Task: estimate the r2SCAN+U result for Ce1 O8 Sr1 V2 (space group I4̄) (spin polarisation off).
Answer: shear modulus of elasticity 47.7 GPa and Young's modulus (Y) 127 GPa

Q: What does r²SCAN give for Ge7 Ni16 Ti6 (space group Fm3̄m)?
A: The shear modulus of elasticity is 92 GPa and the Young's modulus (Y) is 238 GPa.

Task: estimate the r²SCAN result for AlC6As (space group P63mc).
Answer: shear modulus of elasticity 5 GPa and Young's modulus (Y) 14 GPa

Q: What does r2SCAN+rVV10 give for Al1 As1 Be1 Po1 (space group R3m)?
A: The shear modulus of elasticity is 39 GPa and the Young's modulus (Y) is 97 GPa.

Q: What does r²SCAN give for B2 S3 Ta3 (space group P3m1)?
A: The shear modulus of elasticity is 37 GPa and the Young's modulus (Y) is 93 GPa.

Q: What does r²SCAN give for Ir1 O4 Sr1 (space group Cm)?
A: The shear modulus of elasticity is 17 GPa and the Young's modulus (Y) is 47 GPa.

Q: What does r2SCAN+U give for MgMoO4 (space group P21/m)?
A: The shear modulus of elasticity is 36 GPa and the Young's modulus (Y) is 91 GPa.

Q: What does r2SCAN+rVV10 give for Ac4 La3 Te8 (space group I4/mmm)?
A: The shear modulus of elasticity is 24 GPa and the Young's modulus (Y) is 62 GPa.

Task: estimate the r²SCAN result for Ca1 O8 Re2 (space group P2₁3).
Answer: shear modulus of elasticity 10 GPa and Young's modulus (Y) 27 GPa

Task: estimate the r²SCAN result for Cs8AuIn8Ga3 (space group R-3c).
Answer: shear modulus of elasticity 7 GPa and Young's modulus (Y) 19 GPa

Q: What does r2SCAN+rVV10 give for Cu1 Sb1 Sr1 (space group P6₃/mmc)?
A: The shear modulus of elasticity is 40 GPa and the Young's modulus (Y) is 97 GPa.
When it is measured, the shear modulus is 35 GPa (polycrystal, 99% dense, 295 K, sing-around ultrasonics) and the Young's modulus is 85 GPa (polycrystal, 99% dense, 295 K, sing-around ultrasonics).

Q: What does r2SCAN+rVV10 give for Ag1 Au1 Cu2 Dy4 Se6 Sr4 Te6 (space group Pm)?
A: The shear modulus of elasticity is 26 GPa and the Young's modulus (Y) is 67 GPa.

Task: estimate the r²SCAN result for C7 Nb3 Ta10 Ti1 (space group P3).
Answer: shear modulus of elasticity 145 GPa and Young's modulus (Y) 367 GPa

Task: estimate the r²SCAN result for Al1 C2 P1 (space group P4̄m2).
Answer: shear modulus of elasticity 170 GPa and Young's modulus (Y) 402 GPa

Q: What does r²SCAN give for CrHf2Ge2TaN8 (space group P2221)?
A: The shear modulus of elasticity is 137 GPa and the Young's modulus (Y) is 345 GPa.

Q: What does r2SCAN+U give for Bi1 Na2 Ni2 O12 V3 (space group I4₁/acd)?
A: The shear modulus of elasticity is 52 GPa and the Young's modulus (Y) is 134 GPa.